{"compound": "Na4AuIBrCl", "space_group": "P2/m, no. 10", "system": "-0.8% [001] uniaxial strain", "method": "DFT-PBEsol", "remark": "without LO-TO splitting", "maximum zone-center phonon frequency (no LO-TO splitting) [cm⁻¹]": 196}
{"compound": "TlTeS", "space_group": "P1, no. 1", "method": "DFT-HSE06", "volume per atom [Å³ per atom]": 32.8}
{"compound": "Hf2SnS4Se2", "space_group": "P-3m1, no. 164", "method": "r2SCAN+D3(BJ)", "wavenumber of the lowest-lying optical phonon at the Brillouin zone centre (negative if imaginary) [cm⁻¹]": 17.34}
{"compound": "SnS2", "space_group": "Fd-3m", "system": "-1.2% uniaxial strain along [001]", "method": "DFT-HSE06", "remark": "without LO-TO splitting", "maximum zone-center phonon frequency (no LO-TO splitting) [cm⁻¹]": 328, "measured": "unstrained SnS2 (P-3m1): highest zone-centre phonon = 339 cm⁻¹ (single crystal, room-temperature far-infrared reflectivity)"}
{"compound": "zinc-blende GaAs", "space_group": "F-43m", "system": "+1.2% uniaxial strain along [111]", "method": "GFN1-xTB (tight binding)", "volume per atom [Å³ per atom]": 24.3, "measured": "unstrained GaAs (F-43m): volume = 22.59 Å³/atom (diffraction)"}
{"compound": "TiMoS4", "space_group": "R3m, no. 160", "method": "optB88-vdW", "calculated band gap [eV]": 0.00}
{"compound": "CsYHgBr6", "space_group": "P312, no. 149", "system": "at 3 gigapascals", "method": "DFT (LDA)", "volume per atom [Å³ per atom]": 31.8}
{"compound": "indium vanadate-V", "method": "PBEsol+U", "calculated minimum direct energy gap [eV]": 1.952}
{"compound": "Zr3CN2", "space_group": "Cm, no. 8", "method": "PET-OMAD-S (machine-learned potential)", "wavenumber of the lowest-lying optical phonon at the Brillouin zone centre (negative if imaginary) [cm⁻¹]": 150.1}
{"compound": "Ir2SnPb3", "space_group": "Pn-3m, no. 224", "system": "shear strain of +4.5% between the [001] and [110] directions", "method": "DFT-r2SCAN", "remark": "doubtful: the k-mesh, or the interpolation on it, may be too coarse; without LO-TO splitting", "maximum zone-center phonon frequency (no LO-TO splitting) [cm⁻¹]": 141}
{"compound": "La2Ga2O2Se3S", "space_group": "Pmc21", "method": "optB88-vdW", "remark": "doubtful: it includes the strain energy of another functional's geometry", "ΔEf [eV per atom]": -1.97}
{"compound": "Sr3PdAl3Ge2", "space_group": "P-62m, no. 189", "method": "MACE-MPA-0 (machine-learned potential)", "ΔEf [eV per atom]": -0.51}
{"compound": "Nb3TiMo4", "space_group": "P4/mmm, no. 123", "method": "HISS", "calculated band gap [eV]": 0.00}
{"compound": "BaSrF2Br2", "space_group": "P4mm, no. 99", "method": "DFT (LDA)", "calculated band gap [eV]": 4.68}
{"compound": "Rh4Cu", "space_group": "I4/m", "method": "DFT-r2SCAN", "ΔEf [eV per atom]": 0.03}
{"compound": "yttrium fluoroselenide", "space_group": "P-6m2, no. 187", "method": "DFT-PBEsol", "electron effective mass [m₀]": 0.27}
{"compound": "Mg2AlGa3O8", "space_group": "R-3m, no. 166", "method": "MACE-MPA-0 (machine-learned potential)", "C44 [GPa]": 67.41, "Poisson's ratio (Voigt–Reuss–Hill average)": 0.296, "longitudinal sound speed in the polycrystalline material [km s⁻¹]": 7.569, "aggregate shear-wave velocity VS [km s⁻¹]": 4.071, "Debye temperature from elastic constants [K]": 618.2}
{"compound": "LiY2RuO6", "space_group": "P21/c", "method": "SOGGA", "remark": "not the ground state; doubtful: it includes the strain energy of another functional's geometry", "ΔEf [eV per atom]": -2.51}
{"compound": "Sr2TiGaN", "space_group": "P4/mmm, no. 123", "method": "optPBE-vdW", "density of states within about 0.2 eV of the Fermi energy [states/eV per atom]": 0.569, "spin polarization ratio near the Fermi energy [%]": 46.34, "maximum atom-resolved spin moment [μ_B]": 0.820}
{"compound": "Ca2Au3", "space_group": "P-3m1, no. 164", "method": "DFT-HSE06", "volume per atom [Å³ per atom]": 25.8}
{"compound": "MnP-type platinum monogermanide", "system": "biaxially strained by +1.5% in the (100) plane", "method": "DFT-HSE06", "remark": "without LO-TO splitting", "maximum zone-center phonon frequency (no LO-TO splitting) [cm⁻¹]": 255}
{"compound": "vanadium pentafluoride", "space_group": "P4/n, no. 85", "system": "at 3 gigapascals", "method": "HSE06+D3", "a [Å]": 5.844, "c-axis lattice parameter [Å]": 4.320, "density ρ [g/cc]": 3.285, "mean distance to the closest neighbouring atom [Å]": 1.714, "min. F–1NN distance [Å]": 1.691, "distance from fluorine to the furthest atom in its first coordination sphere [Å]": 1.725}
{"compound": "Ca2PdSn3", "space_group": "Cm", "method": "DFT-r2SCAN", "calculated band gap [eV]": 0.00}
{"compound": "Na3IF2", "space_group": "P-3m1", "method": "SOGGA11", "C13 [GPa]": 11.28, "C33 [GPa]": 48.66, "C44 [GPa]": 14.36, "Poisson's ratio (Voigt–Reuss–Hill average)": 0.259, "longitudinal sound speed in the polycrystalline material [km s⁻¹]": 3.604, "aggregate shear-wave velocity VS [km s⁻¹]": 2.057}